- Na2LiAu3C6 (R32): GGA-PBEsol calculated bandgap 1.63 eV
- tetragonal PdFe₂B₂ (P4/mbm): rMS-RPBEl net spin moment 0.89 μB/atom
- hexagonal Ir₃Cr (P6₃/mmc): SevenNet-0 (machine-learned potential) bulk modulus K 304 GPa
- tetragonal Ga₂SiSe (I4̄2d): r²SCAN+D3(BJ) formation energy per atom -0.29 eV/atom
- xenotime-type dysprosium arsenate: GGA-PBEsol average volume per atom 13.1 Å^3/atom [experimental value: volume = 13.10 Å³/atom (diffraction)]
- tetragonal Ga₃Ni₂Ru(101) slab (P4/mmm), thickness t = 8.4 Å: GGA-PBEsol surface formation energy 2.05 J m⁻²
- zinc-blende gallium arsenide, point defect Ta_Ga, site fraction 1/16: GGA-PBEsol net spin magnetization integrated over the cell 1.926 Bohr magnetons, largest local spin magnetic moment μ_spin 0.756 Bohr magnetons
- tetragonal Ca₂KRbSb₂ (P4mm): PET-OMat-S (machine-learned potential) average volume per atom 40.7 Å^3/atom
- tetragonal Au₂Pd₃Pt (P4/mmm), neutral point defect Pd_Au, supercell of 24 atoms: GGA-PBEsol density of states N(E) averaged over approximately E_F ± 0.4 eV 1.196 states/eV per atom
- trigonal Sn₂Ag₅Pd (P3m1): r²SCAN average volume per atom 19.1 Å^3/atom
- orthorhombic yttrium(III) selenide(001) slab (Fddd), thickness t = 18.1 Å: HISS CBM depth below vacuum 3.34 eV
- rhombohedral FeYGe₂(112̄0) slab (R3̄m), thickness t = 4.0 Å: r²SCAN (remark: not the ground state) calculated bandgap 0.00 eV
- tetragonal PdRh₂La₂(100) slab (P4/mbm), thickness t = 7.4 Å: HISS (remark: doubtful: it includes the strain energy of another functional's geometry) surface formation energy 1.14 J m⁻²
- monoclinic InZnMg₃(100) slab (C2/m), thickness t = 10.0 Å: SCAN+rVV10 (remark: doubtful: it includes the strain energy of another functional's geometry) surface formation energy 0.76 J m⁻²
- monoclinic SnBa₅S₆(010) slab (C2/m), thickness t = 13.3 Å: DFT-LDA ionization energy 3.36 eV
- rhombohedral Al₂Cu₃Ni₃ (R3m): r²SCAN+SOC density of states N(E) averaged over approximately E_F ± 0.4 eV 0.517 states/eV per atom